DFT results

| compound | symmetry | functional | volume [Å³/atom] | lab value |
|---|---|---|---|---|
| Be3Si6H8F6 | C2 | r2SCAN | 15.8 | - |
| stannite-type Cu2HgSnTe4 | - | r2SCAN | 30.3 | - |
| ordered K$_{1.5}$Na$_{0.5}$Sn$_2$O$_3$ | R3 | r2SCAN+rVV10 | 19.3 | - |
| NiPdRh$_2$O$_6$ | R3 | r2SCAN+U | 10.4 | - |
| TiS$_2$ | I-42d | HSE06 | 27.2 | TiS2 (C2/m): volume = 39.12 Å³/atom (diffraction) |
| Na$_4$B$_5$C$_5$ | Cm | r2SCAN | 10.2 | - |
| Zr$_2$Co$_2$GeTe | R3m | r2SCAN | 17.6 | - |
| ordered W$_{0.5}$Mo$_{0.5}$O$_3$ | P1 | r2SCAN+U | 13.3 | - |
| ordered Hg$_{0.25}$Zn$_{0.75}$Te | Pmn2$_1$ | r2SCAN+rVV10 | 29.6 | - |
| Zr$_3$SnO$_8$ | P-43m | r2SCAN | 11.2 | - |
| Tc7Ir | P-6m2 | r2SCAN | 14.2 | - |
| Rb6Ba2Pd | P-3m1 | r2SCAN+rVV10 | 72.3 | - |
| LuIn$_2$S$_4$ | Imma | r2SCAN+rVV10 | 24.2 | - |
| Pt$_3$HfO$_8$ | P2/m | r2SCAN | 12.2 | - |
| LiO3 | Imm2 | r2SCAN | 9.8 | volume = 9.78 Å³/atom (diffraction) |
| MgIn2GeP4 | I-42m | HSE06 | 23.8 | - |
| Cr$_3$GeB$_4$ | Pmmm | PBEsol | 8.5 | - |
| BaAu2Bi2 | I4/mmm | r2SCAN+rVV10 | 28.5 | - |
| Cu$_4$Mn$_{13}$Al$_{11}$Te$_{32}$ | P-4 | r2SCAN+rVV10 | 30.0 | - |
| Ta2NbB2 | Cmmm | r2SCAN | 12.6 | - |
| NaSc2Te4 | #10 | r2SCAN | 31.8 | - |
| TiMoC$_2$ | R-3m | r2SCAN | 10.2 | - |
| Hf$_3$O$_2$ | R-3c | r2SCAN | 13.9 | - |
| CuCdAuSiTe$_4$ | Pc | HSE06+D3 | 27.9 | - |